Computed values

Pd, P = 3 GPa by PET-OMat-S (machine-learned potential) => cell volume per atom 15.1 Å^3/atom; vs experimental value: Pd (Fm-3m) at ambient pressure: volume 14.71 Å³/atom (diffraction)
hexagonal titanium rhenium selenide (TiReSe4) (space group P-6m2) by rev-vdW-DF2 => total magnetic moment per atom 0.02 μB/atom
trigonal magnesium cadmium zinc oxide (Mg2CdZnO4) (space group P3m1) by MACE-MPA-0 (machine-learned potential) (remark: without LO-TO splitting) => highest phonon wavenumber at q = 0 (without LO–TO splitting) 567 cm^-1
cubic platinum selenide (PtSe) (space group F-43m) by PBEsol => E_f 0.08 eV/atom
tetragonal Li5InN2Te (space group P4/mmm) by rSCAN => direction-averaged hole mass m_h (harmonic mean) 0.687 m_e
hexagonal intermetallic TiMoRu6 (space group P-6m2), (11-20) biaxial strain, ε = +1.6% by PET-MAD-S 1.6 (machine-learned potential) => E(ε) − E(0) 7.375 meV per atom, average in-plane stress (tensile positive) 5.297 GPa
LiPdGaF6 (space group P-31c), +1% biaxial strain in the (0001) plane by r2SCAN => density of electronic states g(E) within roughly 0.4 eV on either side of the Fermi level 0.566 states/eV per atom, E(ε) − E(0) 0.650 meV per atom, average in-plane stress (tensile positive) 1.147 GPa
tetragonal intermetallic TaIrCo2 (space group P4/mmm) by MS2 => E_f -0.42 eV/atom
SbTe2, sheet, on the lattice of CoTe2 by PET-OMat-S (machine-learned potential) (remark: without LO-TO splitting) => highest phonon wavenumber at q = 0 (without LO–TO splitting) 155 cm^-1
cubic SrVO3 (space group Pm-3m), spins alternating (001) planes by PBE => a 3.865 Å, ρ 5.367 g/cm³, nearest-neighbor distance averaged over all atoms 2.091 Å; vs experimental value: SrVO3 (Pm-3m): a = 3.84 Å (diffraction)
Cd3Mg3SeTe5 (space group Cm) by PBEsol => calculated VBM–CBM gap 1.15 eV
SnReS4, sheet by PBE => density of electronic states g(E) within roughly 0.2 eV on either side of the Fermi level 0.169 states/eV per atom
trigonal potassium tungsten oxide (K2W3O9) (space group P-3m1), uniaxially strained by -1.5% along [11-20] by PBEsol => a 5.486 Å, c-axis length 6.769 Å, ρ 7.351 g/cm³, nearest-neighbor distance averaged over all atoms 2.043 Å, shortest O nearest-neighbour distance 1.923 Å, maximum first-shell O–neighbour separation r_max 1.960 Å
orthorhombic ordered PtGe0.5Si0.5 (space group Pmn21), uniaxially strained by +1.5% along [010] by PBEsol => cell volume per atom 15.6 Å^3/atom
orthorhombic cobalt platinum silicide (CoPtSi2) (space group Pmc21) by WC => density of electronic states g(E) within roughly 0.2 eV on either side of the Fermi level 0.228 states/eV per atom
orthorhombic gold sulfide (Au8S) (space group Immm), Imm2 starting structure by PBEsol => E_f 0.27 eV/atom